Simulation summary

crystal & space group & system & experimental value & functional & remark & result \\
\hline
Ba$_{2}$GdInTe$_{5}$ & #36 & - & volume 35.32 Å³/atom (153 K, diffraction) & r2SCAN+D4 & - & atomic volume 36.8 Å³/atom \\
strontium lithium nitridoaluminate & #2 & - & - & GGA-PBEsol & - & enthalpy of formation -1.25 eV atom⁻¹ \\
bixbyite lanthanum oxide & - & - & a = 11.38 Å (bixbyite type) & vdW-DF3-opt2 & - & a-axis lattice constant 11.337 angstrom \\
galaxite (manganese aluminate) & - & - & shear modulus 88.7 GPa (single crystal, Brillouin scattering), C11 271.3 GPa (single crystal, Brillouin scattering), C12 164.8 GPa (single crystal, Brillouin scattering) & MS2 & - & shear modulus (isotropic average) 78.0 GPa; E$_{iso}$ 207 GPa; effective isotropic Poisson ratio 0.325; C$_{11}$ 273 GPa; C$_{12}$ 159 GPa; C$_{13}$ 159 GPa \\
rock-salt SrSe & Fm-3m & - & volume 30.23 Å³/atom (diffraction) & r2SCAN+rVV10, at 300 K with vibrations & - & atomic volume 30.8 Å³/atom \\
chalcopyrite AgFeSe$_{2}$ & - & - & - & GGA-PBEsol & in its own antiferromagnetic order & net spin moment 0.00 μB per atom \\
cubic silver phosphate & - & at the r²SCAN equilibrium geometry & - & PBE0 & - & calculated band gap E$_{g}$ 2.51 eV \\
vacancy-ordered double perovskite cesium tellurium iodide & - & - & - & SCAN & - & atomic volume 46.0 Å³/atom \\
L12 Rh$_{3}$Ti & - & - & a = 3.845 Å (annealed at 600 to 900 C) & HSEsol & - & a-axis lattice constant 3.773 angstrom \\
PbFCl-type bismuth oxybromide & - & - & - & SCAN & without LO-TO splitting & highest phonon wavenumber at q = 0 (without LO–TO splitting) 470 cm-1 \\
calcium carbide & #139 & - & a = 3.89, c = 6.38 Å (I, tetragonal) & HSEsol & - & a-axis lattice constant 3.832 angstrom; c-axis length 6.344 angstrom \\
langbeinite thallium cadmium sulfate & - & - & - & BEEF-vdW & - & calculated minimum direct band gap 4.01 eV \\
Ba2V2Te2O11 & P21/m & - & volume 16.18 Å³/atom (293 K, diffraction) & rev-vdW-DF2 & - & atomic volume 16.2 Å³/atom \\
kyawthuite (BiSbO4) & C2/c & - & volume 12.86 Å³/atom (293 K, diffraction) & r2SCAN+D3 & - & atomic volume 12.9 Å³/atom \\
titanium oxybromide & #59 & - & - & DFT-LDA & - & enthalpy of formation -2.37 eV atom⁻¹ \\
γ(H)-Bi$_{2}$MoO$_{6}$ & - & - & Bi2MoO6 (Pca21): volume 13.64 Å³/atom (diffraction) & PBE+D3 & D3 may have made this false & atomic volume 15.1 Å³/atom \\
BaNd$_{2}$O$_{5}$Zn & #140 & - & volume 14.72 Å³/atom (diffraction) & RPBE & - & atomic volume 15.5 Å³/atom \\
X2-Y2SiO5 & C2/c & - & a = 14.406, b = 6.728, c = 10.421 Å (diffraction, on the paper's own axes) & BLYP & - & a-axis lattice constant 14.589 angstrom; lattice parameter b 6.884 angstrom; c-axis length 10.660 angstrom; crystallographic angle β 121.89 degrees \\
Al$_{3}$Pd$_{2}$Sm & #191 & - & volume 17.76 Å³/atom (diffraction) & r2SCAN meta-GGA & - & atomic volume 17.8 Å³/atom \\
LaAu & Pnma & - & - & r2SCAN meta-GGA & - & enthalpy of formation -0.90 eV atom⁻¹ \\
V6O13 & C2/m & - & a = 11.922, b = 3.68, c = 10.138 Å (on the paper's own axes) & revPBE & - & a-axis lattice constant 11.975 angstrom; lattice parameter b 3.693 angstrom; c-axis length 10.427 angstrom; crystallographic angle β 100.67 degrees \\
CoP & Pnma & - & - & r2SCAN+D3 & - & bulk modulus K 210 GPa \\
hexagonal iron germanide & #191 & at the r²SCAN equilibrium geometry & - & RPA & - & atomisation energy per atom 4.08 eV atom⁻¹ \\
tetragonal cesium superoxide & #139 & - & a = 6.293 Å (tetragonal) & GGA-PBE & - & a-axis lattice constant 4.464 angstrom \\
cubic double perovskite barium zinc tungstate & - & - & a = 8.118 Å (powder XRD) & revPBE+D3 & - & a-axis lattice constant 8.151 angstrom \\
AuI$_{3}$Rb & #12 & - & - & r2SCANh & - & calculated minimum direct band gap 1.51 eV \\
O$_{21}$Pb$_{4}$Se$_{6}$V$_{2}$ & #43 & - & - & HSEsol & - & calculated minimum direct band gap 3.69 eV \\
α-potassium ytterbium tungstate & - & - & - & GGA-PBE & - & spin magnetic moment of Yb 0.83 μB \\
tetragonal LaC2 & I4/mmm & - & a = 3.94, c = 6.572 Å (body-centred tetragonal) & GGA-PBE & - & a-axis lattice constant 3.951 angstrom; c-axis length 6.576 angstrom \\
L21 AlHfNi$_{2}$ & - & - & formation enthalpy -232.8 kJ/mol, or -0.6032 eV/atom (high-temperature direct synthesis calorimetry) & r2SCAN+D4 & - & enthalpy of formation -0.63 eV atom⁻¹ \\
olivine-type GeMg$_{2}$Se$_{4}$ & - & - & - & r2SCAN+D4 & - & a-axis lattice constant 13.431 angstrom; lattice parameter b 7.813 angstrom; c-axis length 6.319 angstrom \\
cubic Laves phase LaPt$_{2}$ & - & - & volume 19.63 Å³/atom (diffraction) & r2SCAN meta-GGA & - & atomic volume 19.9 Å³/atom \\